ordered Mg0.2Cd0.6Zn0.2S0.6Se0.4 [Cm], Cm configuration, 37% heteroatomic pairs by DFT (r2SCAN) → volume 24.9 Å³ per atom
Sc4RhPd2Ga [R-3m] by DFT (r2SCAN) → volume 17.9 Å³ per atom
Mg3Ni3P4 [P-43m] by MACE-MPA-0 (machine-learned potential) → volume 16.6 Å³ per atom
SnHg2Zn2S5 [C222_1] by PET-OMAD-S (machine-learned potential) → volume 23.9 Å³ per atom
HgMn3Se3Te [P3m1], collinear AFM, moments changing sign from one (11-20) plane to the next by DFT (r2SCAN) → volume 27.5 Å³ per atom
ordered Cd0.25Mg0.5Zn0.25S [P3m1], P3m1 configuration, 30% heteroatomic pairs by SevenNet-l3i5 (machine-learned potential) → volume 23.1 Å³ per atom
chalcopyrite LiGaSe2 by hybrid DFT (HSE06) → volume 23.4 Å³ per atom; vs experiment: LiGaSe2 (Pna21): volume = 22.98 Å³/atom (diffraction)
Cu2Cr3VS8 [R-3m] by SevenNet-0 (machine-learned potential) → volume 17.1 Å³ per atom
AlB2-type MgB2 [P6/mmm] by DFT (LDA) → volume 9.4 Å³ per atom; vs experiment: volume = 9.68 Å³/atom (diffraction)
CoNi7 [Fm-3m] by MACE-MPA-0 (machine-learned potential) → volume 10.9 Å³ per atom
Rb2GeBr2I2 [I4/mmm] by DFT-PBEsol → volume 38.1 Å³ per atom
BaLaTi2N5 [P4/mmm] by DFT-PBEsol → volume 13.9 Å³ per atom
TaSi [Cmmm] by DFT-PBEsol → volume 15.3 Å³ per atom
ZnWN2 [P6_3mc], P = 5 GPa by DFT-PBEsol → volume 10.3 Å³ per atom
Ba2CdP2 [Cmc2_1] by DFT-PBEsol → volume 29.5 Å³ per atom
Hf2Ge [I4/mcm], -1.6% biaxial strain parallel to (110) by hybrid DFT (HSE06) → volume 18.9 Å³ per atom
FeB-type ZrGe, -2.25% biaxial strain parallel to (001) by CHGNet 0.3.0 (machine-learned potential) → volume 18.7 Å³ per atom
ordered GeS0.2Se0.4Te0.4 [R-3m] by SOGGA11 → volume 21.8 Å³ per atom
famatinite Cu3SbS4 [I-42m], ε_[110] = -1.6%, uniaxial by DFT-PBEsol → volume 18.9 Å³ per atom; vs experiment: unstrained Cu3SbS4 (I-42m): volume = 19.55 Å³/atom (diffraction)
pyrite-type PbO2, +1% biaxial strain parallel to (001) by DFT-PBEsol → volume 13.1 Å³ per atom; vs experiment: unstrained PbO2 (P42/mnm): volume = 13.88 Å³/atom (diffraction)
NbWGaC [Pm] by PET-MAD-S 1.6 (machine-learned potential) → volume 13.7 Å³ per atom
ordered Si1.5Ge0.5C [Cmc2_1] by MACE-MPA-0 (machine-learned potential) → volume 13.5 Å³ per atom
K2NaTa3O9 [P-3m1], -1.6% biaxial strain parallel to (0001) by DFT-PBEsol → volume 12.3 Å³ per atom
ZrRhAu [I4mm] by MACE-MPA-0 (machine-learned potential) → volume 18.2 Å³ per atom